Computed values

Calculations on tetragonal Zr2Co [I4/mcm, tetragonal] with PBE0 yield an enthalpy of formation of -0.14 eV/atom. Measurements on it find a formation enthalpy of -79.3 kJ/mol (by direct synthesis calorimetry).